rev-vdW-DF2 gives V5Pd (#65) a volume of 13.4 Å³/atom.
PBEsol gives RuNiMgGa (F-43m) a volume of 13.1 Å³/atom.
SevenNet-0+D3(BJ) (machine-learned potential) predicts that BaRhPO6 (#149) has a volume of 13.6 Å³/atom.
MACE-MPA-0 (machine-learned potential) gives Rb2SnH6 (P-3m1) a volume of 16.4 Å³/atom.
optPBE-vdW predicts that ordered AlP0.5As0.5 (#115) has a volume of 22.3 Å³/atom.
PET-OMAD-S (machine-learned potential) predicts that ordered Sn0.4Si0.6 (#44) (at 1.5 GPa) has a volume of 24.7 Å³/atom.
MACE-MPA-0 (machine-learned potential) predicts that LaIr2Ga2 (I4/mmm) has a volume of 19.2 Å³/atom.
rev-vdW-DF2 gives YSi2 (P6/mmm) a volume of 19.0 Å³/atom. In experiments on YSi2 (P6/mmm), the volume is 17.53 Å³/atom (diffraction).
SCAN gives L12 ZrRh3 a volume of 15.0 Å³/atom. Experiment gives ZrRh3 (Pm-3m) a volume of 15.06 Å³/atom (diffraction).
PET-MAD-S 1.6 (machine-learned potential) predicts that V2Ru5Ir (Amm2) has a volume of 13.5 Å³/atom.
r²SCAN+SOC gives magnesium hexafluorostannate (MgSnF6) (#148) a volume of 11.4 Å³/atom.
MS1 predicts that CsBeBr3 (#36) has a volume of 36.6 Å³/atom.
r2SCAN gives Ga3Al2AsSb4 (#44) a volume of 27.8 Å³/atom.
r2SCAN gives SrZn2F6 (P-31m) (+1% uniaxial strain along [1-100]) a volume of 14.2 Å³/atom.
SOGGA gives Ba2H3Br (#164) a volume of 20.5 Å³/atom. When it is measured, the volume is 21.56 Å³/atom (diffraction).
MACE-MPA-0 (machine-learned potential) gives CaNiSi2 (#12) a volume of 17.3 Å³/atom.
PBEsol+SOC predicts that MgHfPtZn (#216) has a volume of 16.6 Å³/atom.
MS-B86bl gives SnPb2CGe2 (#119) a volume of 26.7 Å³/atom.
MACE-MPA-0 (machine-learned potential) gives ordered Ga0.5Al0.5N (#166) a volume of 9.1 Å³/atom.
r2SCAN gives zinc indium selenide (ZnIn2Se4) (#111) a volume of 27.4 Å³/atom. In experiments on ZnIn2Se4 (I-4), the volume is 26.60 Å³/atom (diffraction).
PET-OMat-S+D3(BJ) (machine-learned potential) predicts that Ca3Ta2O8 (#12) has a volume of 14.7 Å³/atom.
HSE06 predicts that Mg2V4CN (#164) has a volume of 12.7 Å³/atom.
PET-MAD-S 1.6 (machine-learned potential) gives ZnAlAsS (#160) (+1% biaxial strain in the (10-10) plane) a volume of 21.6 Å³/atom.
r²SCAN+rVV10 gives CSe (P213) a volume of 28.7 Å³/atom.